First-principles data

Q: What does PET-OMat-S (machine-learned potential) give for InAl5P4As2 [P3m1]?
A: The atomic volume is 22.6 A^3/atom.

Measurements on unstrained CrSi2 (P6422) find a volume of 12.02 Å³/atom (diffraction).
Task: estimate the HSE06 result for C40 CrSi2 (ε_[11-20] = +3%, uniaxial).
Answer: atomic volume 11.7 A^3/atom

Task: estimate the r2SCAN result for Gd5In [P4/mmm, #123] (remark: doubtful: it relaxed to a cell whose proportions differ from the given one's by over 8%).
Answer: atomic volume 32.3 A^3/atom

Q: What does PBEsol give for ordered Hf1.75Zr0.25Al [Cm, #8]?
A: The atomic volume is 19.9 A^3/atom.

As measured, LiNbO3 (R3c) has a volume of 10.62 Å³/atom (300 K, diffraction).
Q: What does HSE06 give for rhombohedral LiNbO3 [R3c, #161]?
A: The atomic volume is 10.5 A^3/atom.

Q: What does LDA give for ordered Ga0.5Al1.5AsBi [P3m1, #156]?
A: The atomic volume is 26.4 A^3/atom.

Q: What does r²SCAN+rVV10 give for ordered HgSn0.5Ge0.5AsP [C2, #5]?
A: The atomic volume is 25.0 A^3/atom.

Q: What does vdW-DF3-opt1 give for Na2LiSb [P63/mmc]?
A: The atomic volume is 25.2 A^3/atom.

Task: estimate the HSE06 result for Pt2ScSi2 [I4/mmm, #139].
Answer: atomic volume 16.0 A^3/atom

Task: estimate the LDA+U result for Al3GdSn [I4mm, #107].
Answer: atomic volume 21.1 A^3/atom

Task: estimate the r²SCAN+D3(BJ) result for Cs3TaO2S2 [Imm2] (at 2 GPa).
Answer: atomic volume 30.0 A^3/atom

Q: What does MS-B86bl give for RaSSrTe [R3m, #160]?
A: The atomic volume is 37.6 A^3/atom.

Q: What does rVV10 give for ZrPt2SSe5 [P3m1] (+1.5% uniaxial strain along [0001])?
A: The atomic volume is 22.9 A^3/atom.

Q: What does r2SCAN give for Pb2CdS2Se [I4/mmm]?
A: The atomic volume is 25.6 A^3/atom.

Task: estimate the HSE06 result for MnCo [Pm-3m] (+1.2% biaxial strain in the (110) plane) (remark: doubtful).
Answer: atomic volume 13.9 A^3/atom

Q: What does r2SCAN give for Hf3Ru2Ni [P4/mmm]?
A: The atomic volume is 16.5 A^3/atom.